Calculated properties

Crystal & Symmetry & Case & Method & Calculated band gap [eV] & experiment \\
\hline
inverse spinel magnesium gallate & Imma & - & HSE06 & 4.55 & - \\
Ni4Al2Ti9O25 & P21 & - & r2SCAN+U & 2.73 & - \\
ordered Sn$_{0.75}$Ge$_{0.25}$O$_{2}$ & P2$_{1}$/c & - & HSE06 & 2.90 & - \\
InTe (indium monotelluride) & P-6m2 & - & HSE06 & 1.02 & InTe (tetragonal TlSe-type, I4/mcm): band gap = 0.4 eV (77 K, scanning tunnelling spectroscopy) \\
Li4BiTa2SbO12 & Pc & - & HSE06 & 2.68 & - \\
ordered Cs$_{0.5}$Li$_{0.5}$AlTeSe & C2/m & - & r2SCAN+rVV10 & 2.64 & - \\
Cs2Cu2MgI6 & P21/m & - & HSE06 & 3.26 & - \\
In$_{4}$N$_{2}$O$_{11}$ & P2/c & - & rev-vdW-DF2 & 1.85 & - \\
Li$_{3}$Nb$_{2}$O$_{6}$V & Cmcm & - & HSE06 with spin-orbit coupling & 1.89 & - \\
BiCs$_{3}$S$_{3}$ & P2$_{1}$3 & - & HSE06 & 3.30 & - \\
SrZn15TeS15 & Pmn21 & - & r2SCANh & 3.25 & - \\
In12Ga11Ge2P23 & Amm2 & no spin & r2SCANh & 1.20 & - \\
PbCdZn4BeIn8Se20 & P1 & - & HSE06 & 1.29 & - \\
RuSi$_{31}$ & I-43m & - & r2SCAN & 0.86 & - \\
BaCa7N4Br4 & R3m & - & DD-r2SCANH with spin-orbit coupling & 3.88 & - \\
F$_{6}$SnSr & R-3 & - & DD-RSH-CAM with spin-orbit coupling & 11.25 & - \\
Cd$_5$ZnOHS$_5$Cl & Pm & - & HSE06+D3 & 2.45 & - \\
Bi$_{3}$Cl$_{10}$O$_{10}$Y$_{7}$ & Pm & - & DD-RSH-CAM with spin-orbit coupling & 5.31 & - \\
Ag$_{3}$NO$_{3}$Se & R3c & - & HSE06 & 2.04 & - \\
ordered Mg$_{0.5}$Zn$_{0.5}$S & F-43m & - & HSE06 & 3.60 & - \\
Ca2MgPd13Si2 & P4/mmm & - & r2SCAN & 0.00 & - \\
ordered Sn$_{0.25}$Ge$_{0.25}$Si$_{0.5}$ & I-42d & - & HSE06 & 1.04 & - \\
AsBiTe$_{3}$ & P2$_{1}$/m & - & r2SCAN+rVV10 & 0.67 & - \\
Bi$_{5}$Ir$_{3}$Mo$_{12}$O$_{48}$ & P1 & - & HSE06 & 3.00 & - \\